According to DFT-r2SCAN, As(Al)^{0} (site 3 of 5) in GaAl5As3Sb3 (Pm, #6) (48-atom cell) has a calculated max. energy gap near EF of 0.666 eV and a calculated highest occupied to lowest unoccupied eigenvalue gap of 0.666 eV.

At the DFT-HSE06 level, Sb(Bi) in Na2AuBi (Cmcm, #63) (1 in 8) shows a calculated max. energy gap near EF of 0.649 eV and a calculated highest occupied to lowest unoccupied eigenvalue gap of 0.649 eV.

According to rev-vdW-DF2, In(Mg) in MgGeO3 ilmenite (1 in 8) has a calculated max. energy gap near EF of 3.273 eV and a calculated highest occupied to lowest unoccupied eigenvalue gap of 0.000 eV. When undoped MgGeO3 (Pbca) is measured, the optical gap is 5.68 eV (polycrystal, 295 K, diffuse reflectance).

At the DFT-HSE06 level, Ge(Ga) (site 2 of 2) in MnGa2Se4 (I-4, #82) (25% Ge) (remark: doubtful: the moment doesn't fit the electron count, so bands are partly filled on this k-mesh) shows a calculated max. energy gap near EF of 0.674 eV, a calculated highest occupied to lowest unoccupied eigenvalue gap of 0.000 eV, a net magnetic moment of the simulation cell (spin only) of 9.5 μ_B and a maximum atom-resolved spin moment of 4.452 μ_B. Experiment gives MnGa2Se4 (I-4) an optical gap of 2.5 eV (at 298 K, from a Tauc plot of absorption, on a single crystal).

According to HSE12s, Ca2MnSbO6 (P21/m, #11) (remark: not the ground state) has a calculated max. energy gap near EF of 2.828 eV, a calculated highest occupied to lowest unoccupied eigenvalue gap of 2.828 eV and a maximum atom-resolved spin moment of 3.580 μ_B.

According to DFT-PBEsol, V(Te)^{0} in MgCd2S2Te (P3m1, #156) (24-atom cell) has a calculated max. energy gap near EF of 0.880 eV and a calculated highest occupied to lowest unoccupied eigenvalue gap of 0.880 eV.

At the r²SCAN+D4 level, V(As)^{0} (site 3 of 3) in In4GaP2As3 (P1, #1) (30-atom cell) shows a calculated max. energy gap near EF of 0.373 eV and a calculated highest occupied to lowest unoccupied eigenvalue gap of 0.000 eV.

According to r²SCANh, ordered HfS1.25Te0.75 (Pm, #6) has a calculated max. energy gap near EF of 0.368 eV and a calculated highest occupied to lowest unoccupied eigenvalue gap of 0.368 eV.

According to PBE0, NbOBrI2 (C2, #5) has a calculated max. energy gap near EF of 2.522 eV and a calculated highest occupied to lowest unoccupied eigenvalue gap of 2.522 eV.

According to DFT-HSE06, alpha-Cs3Sb2Cl9 (P-3m1, #164) has a calculated max. energy gap near EF of 2.992 eV and a calculated highest occupied to lowest unoccupied eigenvalue gap of 2.992 eV. Experiment gives it an optical gap of 3.09 eV (powder).

According to DFT-r2SCAN, Sr(Rb) (site 3 of 3) in Rb3KZn2Sn2 (Pm, #6) (1 in 12) has a calculated max. energy gap near EF of 0.482 eV and a calculated highest occupied to lowest unoccupied eigenvalue gap of 0.000 eV.

At the DFT (LDA) level, S(Hg)^{0} (site 2 of 3) in MgCdHg6S8 (P-42m, #111) (32-atom cell) (remark: doubtful) shows a calculated max. energy gap near EF of 0.279 eV.